DFT results

Crystal  Symmetry  Case  experiment  Method  Computed band gap [eV]
rhombohedral ordered Cd₀.₅Zn₀.₅Se  R3m  under biaxial strain of +2% in the (0001) plane, other dimensions fixed  unstrained Cd0.5Zn0.5Se (alloy, F-43m): band gap 2.1 eV (experimental value quoted from Adachi's 2009 compilation)  LDA  0.54
In5P4As  I-4m2  -  -  PBE+D3  0.22
cubic nickel monosilicide (NiSi)  P2₁3  same cell size and shape as IrSi  unstrained NiSi (Pnma): band gap 0 eV (a metal, no gap)  PBE  0.00
tetragonal silica (SiO₂)  I4₁/amd  -  SiO2 (quartz, P3121): band gap 9.0 eV (approximate)  HSE06@PBE  8.19
rhombohedral As₄In₆PSb  R3  uniaxial [11̄00] strain of +0.5%  -  LDA  0.00
RuCoCu4Al6  P2/m  -  -  LDA  0.00
monoclinic Al₄AsGa₄N₇  Pm  -  -  PBEsol+D3(BJ)  0.00
cubic hafnium germanide (HfGe)  Fm3̄m  -  HfGe (Pnma): band gap 0 eV (metallic, no gap)  LDA  0.00